DFT results

| compound | symmetry | case | measured | functional | remark | result |
|---|---|---|---|---|---|---|
| TiRuPt2Si5 | P3m1 | - | - | r2SCAN | - | volume 16 Å^3/atom |
| Al2Pd5Y | I4/mmm, tetragonal | 20 GPa | - | WC | - | density of states within about 0.2 eV of the Fermi energy 0.235 states/eV per atom |
| Cd2MgSSe2 | Cm, monoclinic | - | - | SCAN | - | theoretical energy band gap 1.7 eV |
| PdCo2Fe5 | I-4m2, tetragonal | biaxial ε_∥ = +1%, (001) plane | - | SevenNet-0 (machine-learned potential) | doubtful: it relaxed to a cell whose proportions differ from the given one's by over 8% | volume 12 Å^3/atom |
| Ru2Ni3 | Immm | - | - | PET-OMat-S (machine-learned potential) | - | arithmetic mean of the Voigt and Reuss shear moduli 101.3 GPa; modulus of elasticity (Hill average) 264.9 GPa; Poisson's ratio (Hill) 0.307; longitudinal sound speed in the polycrystalline material 5.900 km/s; transverse elastic wave velocity in the polycrystal 3.113 km/s; Debye temperature Θ_D from the average sound velocity 452.4 K |
| HfSn2SSe5 | P3m1 | - | - | HSE06 | - | theoretical smallest direct gap 1.662 eV |
| Ag2ScNaCl6 | R3, rhombohedral | 6 GPa | - | PBEsol | doubtful | orientationally averaged effective hole mass (harmonic average) 2.485 m_e |
| N | P63/mmc | at 1.5 GPa | N2 (Pa-3): optical gap = 8.5 eV (film, 6 K, VUV absorption) | HSE06+D3 | - | theoretical smallest direct gap 8.852 eV; median ħω of optical transitions 13.78 eV |
| CsCl-type ZrCu | - | ε_[111] = +4.5%, uniaxial | - | PBEsol | - | lowest optical-branch frequency at the BZ center (negative for an imaginary mode) 134.4 cm⁻¹ |
| Ti4N3 | I4/mmm, tetragonal | 10 GPa | - | LDA | - | volume 10 Å^3/atom |
| Zn2Si2P3Sb | C2, monoclinic | - | - | PET-OMat-S (machine-learned potential) | without LO-TO splitting | maximum zone-center phonon frequency (no LO-TO splitting) 456 cm⁻¹ |
| Sn2SiSSe5 | P3m1, trigonal | - | - | r2SCAN+rVV10 | - | theoretical energy band gap 0.5 eV |
| In3Ir4Fe | P4/mmm, tetragonal | +2.4% (001) biaxial strain, out-of-plane dimension fixed | - | GAM | doubtful: it relaxed to a cell whose proportions differ from the given one's by over 8% | total magnetic moment per atom 0.6 μ_B/atom |
| Mg5PbSe4Te2 | P3m1, trigonal | - | - | LDA | doubtful: it includes the strain energy of another functional's geometry | formation enthalpy -0.9 eV per atom |
| Co2MgCaSi2 | P-3m1, trigonal | 9 GPa | - | PBEsol | - | total magnetic moment per atom 0.0 μ_B/atom |
| Ta2La3Y3O14 | C2, monoclinic | - | - | LDA | - | theoretical smallest direct gap 3.782 eV |